Calculated properties

r²SCAN predicts that ordered In₀.₄Ga₀.₆P₀.₈As₀.₂(100) (Imm2) (8.0 Å film) (remark: doubtful: it includes the strain energy of another functional's geometry) has a surface energy γ of 0.76 J m⁻².
GGA-PBEsol predicts that Ga substituting for Sn (Ga_{Sn}) in stannite-type SnHgCu₂S₄ (1 in 4) has a substitutional energy of -0.59 eV.
SevenNet-l3i5 (machine-learned potential) gives AgCsTeCl₆(112̄0) (P312) (3.5 Å film) a surface energy γ of 0.12 J m⁻².
GGA-PBEsol predicts that GeCr₂VSeS₅ (P1) has a density of states within about 0.4 eV of the Fermi energy of 0.420 states/eV per atom, a spin polarization near the Fermi level of 60.00 %, a max. atomic spin moment m_s of 2.598 μB and a formation energy referenced to the R3 phases of GeCr₂VSe₆ and GeCr₂VS₆ of 9.655 meV per atom.
r²SCAN predicts that α-PbO2-type GeO2 (Pbcn) has a crystallographic density D_x of 6.315 g/cm3, an average nearest-neighbor distance ⟨d_NN⟩ of 1.869 Å, an a of 4.318 Å, a length of lattice vector b of 5.333 Å, a cell parameter along the c axis of 4.780 Å and an average distance d_avg from Ge to the 6 nearest atoms of 1.896 Å. Experiment gives GeO2 (phase not stated) a density of 4.228 g/cm³ (298 K).
HSE06 predicts that a neutral Ge vacancy in Cs2GeAs2 (Ibam) (30-atom cell) has a calculated maximum bandgap in the neighbourhood of the Fermi energy of 0.501 eV, a calculated E_gap (HOMO-LUMO) of 0.048 eV, a net spin magnetic moment per cell of 4 μB and a max. atomic spin moment m_s of 0.447 μB.
r²SCAN predicts that Sn₄AgAuCo₂ (P2/m) has a density of states within about 0.4 eV of the Fermi energy of 0.588 states/eV per atom.
LDA predicts that a neutral Sc vacancy (V_{Sc}) in ScYAsSe (R3m) (28-atom cell) has a density of states within about 0.4 eV of the Fermi energy of 0.436 states/eV per atom.
HSE06 predicts that Al substituting for As (next to 6 Os and 3 Zr) in ZrOsAs (P31m) (1 in 9) has a substitutional energy of -0.83 eV.
GGA-PBEsol predicts that a neutral Ir vacancy (V_{Ir}) in IrBa (R3̄m) (28-atom cell, Ba-rich) (remark: doubtful) has a formation energy E_f of 1.01 eV.
LDA gives ordered Cd₀.₅Zn₀.₅S(100) (P4̄m2) (17.7 Å film) an EA of 4.32 eV.
r²SCAN gives neutral H at an interstitial site (Hᵢ) in RuK₂F₂Cl₄ (C2/m) (36-atom cell) a maximum host-atom displacement of 0.025 Å.
PET-MAD-S 1.6+D3(BJ) (machine-learned potential) gives a 2D sheet of SnW₂S₄Se₂ (Cm) (1 layer) a ΔE_f of -0.49 eV atom⁻¹.
r²SCAN gives a neutral Te vacancy (site 1 of 2) in Ba2GeO2Te2 (P21/m) (28-atom cell, from the pure elements) a formation energy E_f of 1.46 eV.
HSE06 predicts that InCuSi₂O₆ (R3) (remark: doubtful) has a calculated maximum bandgap in the neighbourhood of the Fermi energy of 2.113 eV.
r²SCAN gives Nb₁₁Hf (C2/m) an a of 4.697 Å, a length of lattice vector b of 14.10 Å and a cell parameter along the c axis of 6.653 Å.
LDA gives neutral antisite S on the Se sublattice (S_{Se}) (site 2 of 2) in Ge₆S₃Se₂Te (Cm) (36-atom cell, from the pure elements) (remark: doubtful: it includes the strain energy of another functional's geometry) a formation energy E_f of -0.19 eV.
PBEsol+DMFT gives Se substituting for Te in MnTe (I-4m2) (1 in 16) a max. long-lived d moment (PM state) of 4.753 μB and a largest unscreened (instantaneous) d-shell local moment of 4.778 μB.
GGA-PBEsol predicts that Ga₄Co₅Fe(110) (P4/mmm) (6.0 Å film) has a total magnetic moment per atom of 0.55 μB per atom.
GGA-PBEsol predicts that FrK2Au3Bi2 (R-3m) has a cell volume per atom of 32.1 Å^3/atom.
rev-vdW-DF2 gives a neutral Pd interstitial in NaPdTl2F6 (I4/mmm) (30-atom cell, from the pure elements) (remark: doubtful: it includes the strain energy of another functional's geometry) a formation energy E_f of 2.30 eV.
optB88-vdW predicts that the (010) surface of Sc2Zr2O7 (C2/m) (8.9 Å film) has an ionisation energy of 6.93 eV.
OFR2 predicts that GaIrO₄ (I4₁md) has a ΔE_f of -1.28 eV atom⁻¹.
PBEsol+SOC predicts that Ti substituting for In (Ti_{In}) in InCd₂AgS₄ (I4̄2m) (1 in 5) (remark: doubtful: the moment doesn't fit the electron count, so bands are partly filled on this k-mesh) has a net spin magnetic moment per cell of 0.750 μB, a max. atomic spin moment m_s of 0.618 μB and a largest single-atom μ_orb (magnitude) of 0.026 μB.
HSE06 predicts that the (110) surface of GaAlNAs (P2221) (10.7 Å film) has an ionisation energy of 5.17 eV.
GGA-PBEsol gives Co substituting for Ni (Co_{Ni}) in O1-nickel dioxide (P3̄m1) (1 in 9) (remark: doubtful: it includes the strain energy of another functional's geometry) a substitutional energy of -0.42 eV.
HSE06 gives cubic AlNaCs₂F₆(110) (Fm3̄m) (9.1 Å film) a calculated E_g^dir of 7.045 eV.
GGA-PBEsol gives paramontroseite VO2 (Pnma) a cell volume per atom of 10.4 Å^3/atom. In the lab, it shows a volume of 11.21 Å³/atom (diffraction).
r²SCAN gives neutral antisite Ag on the Pt sublattice (Ag_{Pt}) in Cu₃AgPt (I4mm) (25-atom cell, from the pure elements) a formation energy E_f of 0.30 eV.
GGA-PBEsol predicts that Pb substituting for Pt (Pb_{Pt}) in PtCoWTi (Pmmm) (1 in 8) has a density of states within about 0.4 eV of the Fermi energy of 0.874 states/eV per atom.
EAM (force field) gives Cu₂PdPt (Fm3̄m) a cell volume per atom of 12.9 Å^3/atom.
OFR2 gives Al₆Cu₂Mo₃Nb (P3m1) (remark: doubtful: it includes the strain energy of another functional's geometry) a formation energy referenced to the P63/mmc phases of Nb₂CuAl₃ and Mo₂CuAl₃ of -6.926 meV per atom.